C6H5BrN2 (space group P-1, triclinic), pressure: 4 GPa; rVV10; V/N: 9.9 Å3/atom
RuCoNi2Al4 (space group Amm2, orthorhombic); PBEsol; V/N: 12.0 Å3/atom
NaLi2LaP2 (space group P-3m1, trigonal); r²SCAN; V/N: 19.1 Å3/atom
B2 NiMn, +1% [001] uniaxial strain; MEAM (force field); V/N: 11.6 Å3/atom; vs experimental value: unstrained NiMn (Pm-3m): volume 13.23 Å³/atom (diffraction)
Ni3PtAu2Cu9 (space group Cm, monoclinic); PBEsol; V/N: 12.4 Å3/atom
V3Se (space group I-42m, tetragonal); HSE06; V/N: 13.3 Å3/atom
Mg3Al2P4 (space group C2/c, monoclinic); HSE06; V/N: 19.9 Å3/atom
monoclinic Ga2Se3; r²SCAN; V/N: 25.1 Å3/atom; vs experimental value: volume 24.56 Å³/atom (diffraction)